DFT results

When BaPSe3 in P2_1/c (lattice parameters set to BaPS3 values) is calculated with GGA-PBEsol, the computed band gap is 1.92 eV.

When FeVP2S6 in C2 ((001) biaxial strain, ε = +2%) is calculated with HSE, the computed band gap is 2.29 eV.

When ScAlO3 in R32 is calculated with vdW-DF (remark: doubtful), the electron effective mass is 2.04 electron masses.

We ran PBE+U on Ni2Ca3O6 in R-3c and found that its formation energy is -2.29 eV per atom.

We ran GGA-PBE on TeO3 in R-3c and found that its lowest optical phonon at the zone centre (negative if imaginary) is 193.8 cm⁻¹.

We ran r²SCAN on AlIn2Sb3 in I-4m2 and found that its lowest optical phonon at the zone centre (negative if imaginary) is 41.80 cm⁻¹.

We ran DFT-LDA on InGaPAs in P3m1 and found that its lowest optical phonon at the zone centre (negative if imaginary) is 51.41 cm⁻¹.

When PdRu5Ge2Si in Amm2 (3 GPa) is calculated with PET-OMat-S (machine-learned potential), the volume is 14.2 Å³ per atom.

We ran r²SCAN on Sn3FeRbO8 in Cm and found that its magnetic moment is 0.00 μB per atom.

When Na2CuCrF6 in Pnnm is calculated with PBE+U, the largest spin moment on one atom is 2.930 μB.

When a 2D sheet of GeSc2S2Te2 is calculated with rSCAN (remark: doubtful), the work function is 5.38 eV.

We ran GGA-PBEsol on Nb3ZrSi2Ge2 in Pmm2 ((001) biaxial strain, ε = +1.6%) and found that its volume is 16.8 Å³ per atom.

When Ga5AlP4As2 in P3m1 (+1.6% uniaxial strain along [11-20]) is calculated with GFN1-xTB (tight binding), the volume is 24.0 Å³ per atom.

We ran r²SCAN on ReO3-type WO3 (-2.4% [111] uniaxial strain) and found that its volume is 13.7 Å³ per atom. In experiments on unstrained WO3 (P21/c), the volume is 13.22 Å³/atom (diffraction).

When CoMn3Cs4F12 in R-3m is calculated with PBE+U, the magnetic moment is 0.10 μB per atom.

When wurtzite GaAs (+2.4% [0001] uniaxial strain) is calculated with AM05, the volume is 23.6 Å³ per atom. In experiments on unstrained GaAs (F-43m), the volume is 22.59 Å³/atom (diffraction).